Task: estimate the r2SCAN+rVV10 result for Ba3InSe4Cl (space group I4/mcm).
Answer: V/N 30.6 Å³/atom
When Ba3InSe4Cl (I4/mcm) is measured, the volume is 30.39 Å³/atom (153 K, diffraction).

Q: What does DFT-r2SCAN give for the (1 0 1) facet of Rh3SnB (space group I4/mcm)?
A: The specific surface energy is 1.83 J/m^2.

Task: estimate the DFT-r2SCAN result for Hf2Zr8NiSb5 (space group I422).
Answer: net magnetic moment μ 0.00 μB/atom

Q: What does DFT-r2SCAN give for the (100) surface of Hf4Rh5Ir (space group Cmmm) (slab: large)?
A: The r2SCAN-calculated hydrogen adsorption energy ΔE_H is -0.898 eV.